hexagonal Ni1 Pt1 [P-6m2, No. 187], (11-20) slab, 5.4 Å thin film
functional: vdW-DF-cx
net magnetic moment μ: 0.5 μB per atom

tetragonal ordered Sc0.6In0.4N [I4/mmm, No. 139], (110) slab, 6.9 Å thin film
functional: GGA-PBE
calculated Eg^dir: 0.731 eV

ZrTiO4 [P2/c], (001) surface, 10.3 Å film
functional: HSEsol
calculated band-gap energy: 3.8 eV
lab value: bulk ZrTiO4 (alloy, Pbcn): band gap = 3.65 eV (diffuse reflectance at room temperature)

HfWN2 [P-6m2], (11-20) surface, 8.8 Å film
functional: GGA-PBE
work function φ: 4.2 eV

Nb2VSi6 [C222], (001) surface, 6.5 Å film
functional: GGA-PBEsol
DOS within ~0.2 eV of EF: 0.957 states/eV per atom

KNi2Se2 [I4/mmm], (100) surface, 7.7 Å film
functional: WC
DOS within ~0.2 eV of EF: 1.092 states/eV per atom

Co1 Cu2, slab model of the (0001) surface, approx. thickness: 13 Å, orientation: {111} (parent cubic basis)
functional: DFT-LDA
work function φ: 4.8 eV

tetragonal Co1 Ta2 [I4/mcm, No. 140], (101) slab, 3.9 Å thin film
functional: GGA-PBE
surface formation energy: 2.8 J/m^2

orthorhombic As2 In3 N1 [Imm2, No. 44], (100) slab, 8.1 Å thin film
functional: GGA-PBE
VBM depth below vacuum: 5.0 eV

HfZrSSe2Te, sheet
functional: optB88-vdW
calculated band-gap energy: 0.2 eV

orthorhombic Pd5 Pt1 Si3 [Amm2, No. 38], (010) slab, 11.1 Å thin film
functional: GGA-PBEsol
work function φ: 4.8 eV

rhombohedral O2 Sr1 Zr1 [R3m, No. 160]
functional: GGA-PBEsol
formation energy: -2.5 eV per atom

RuIrBr6 [P-31m], neutral Ir interstitial, 24-atom cell
functional: vdW-DF-cx
remark: doubtful
DOS within ~0.4 eV of EF: 0.456 states/eV per atom

rhombohedral C1 Ge1 Si2 [R3m, No. 160], (11-20) slab, 10.0 Å thin film
functional: PET-OMAD-S (machine-learned potential)
remark: doubtful: the cell, or its vacuum, may be too small for this result
surface formation energy: 0.6 J/m^2

trigonal C2 Pb1 Si1 [P3m1, No. 156]
functional: PET-OMat-S (machine-learned potential)
formation energy: 0.9 eV per atom

triclinic As2 Bi1 Ga3 [P1, No. 1], aluminum substituting for gallium (site 5 of 6), 1-in-12 replacement
functional: DFT-LDA
remark: doubtful: it includes the strain energy of another functional's geometry
substitution energy: -0.2 eV

Sr2FeH6 [Fm-3m]
functional: GGA-PBE
atomic volume: 11 Å³ per atom

trigonal Al1 Cu2 O4 Sc1 [P-3m1, No. 164], neutral scandium vacancy defect, 32-atom supercell
functional: HSE
calculated largest gap near EF: 1.776 eV
calculated energy of the lowest unoccupied state relative to the highest occupied state: 0.000 eV
cell spin magnetic moment: 3 μB
maximum spin magnetic moment on a single atom: 0.292 μB

LaScSb [I4/mmm]
functional: GGA-PBEsol
DOS within ~0.4 eV of EF: 1.374 states/eV per atom

chalcopyrite AgAlSe2
functional: GGA-PBEsol
highest Gamma-point phonon wavenumber of the calculated cell: 352.6 cm⁻¹

monoclinic Cd1 Hg2 Te5 Zn2 [Cm, No. 8], (010) slab, 6.6 Å thin film
functional: GGA-PBE
remark: doubtful: it includes the strain energy of another functional's geometry
surface formation energy: 0.2 J/m^2

BeGeAsP [Pm]
functional: optB88-vdW
DOS within ~0.4 eV of EF: 0.065 states/eV per atom

orthorhombic Ba1 Te6 Zr1 [Amm2, No. 38], 2D form, 1 monolayer
functional: DFT-LDA
DOS within ~0.2 eV of EF: 0.419 states/eV per atom

orthorhombic ordered InSe0.5S0.5 [Pmn21, No. 31], (100) slab, 6.1 Å thin film
functional: PBE0@PBE
remark: doubtful: the step to a band edge, which was taken from another method's bands, may not hold here
VBM depth below vacuum: 6.4 eV

monoclinic S2 Se2 Sn1 Zr1 [Pm, No. 6], 2D form, layer count 2
functional: PBE+D3(BJ)
DOS within ~0.2 eV of EF: 0.173 states/eV per atom

monoclinic Ag3 Br4 Li1 [C2/m, No. 12], (010) slab, 4.1 Å thin film
functional: PET-MAD-S 1.6 (machine-learned potential)
surface formation energy: 0.3 J/m^2

rhombohedral Ga1 Hg2 Pb2 Pt1 [R-3m, No. 166], silver substituting for platinum, 1-in-4 replacement
functional: GGA-PBE
substitution energy: 0.7 eV

tetragonal As2 Pd2 Sr1 [I4/mmm, No. 139], neutral strontium vacancy defect, 25-atom supercell
functional: GGA-PBE
DOS within ~0.4 eV of EF: 0.512 states/eV per atom

rhombohedral Au3 In2 Sb5 [R3m, No. 160]
functional: PET-OMat-S (machine-learned potential)
atomic volume: 32 Å³ per atom

monoclinic ordered CaI0.25Br1.75 [Cm, No. 8]
functional: r²SCAN
density ρ: 3.431 g/cm3
mean NN distance: 2.914 Å
cell length a: 13.33 Å
lattice parameter b: 8.752 Å
cell parameter along the c axis: 9.554 Å
conventional unit-cell parameter β: 132.7 deg

rock-salt HfN [Fm-3m], (001) surface, 9.1 Å film
functional: GGA-PBEsol
remark: doubtful: it includes the strain energy of another functional's geometry
surface formation energy: 1.9 J/m^2

orthorhombic ordered Ta0.5Nb0.5P [Imm2, No. 44], (100) slab, 8.3 Å thin film
functional: PET-OMat-S (machine-learned potential)
surface formation energy: 2.6 J/m^2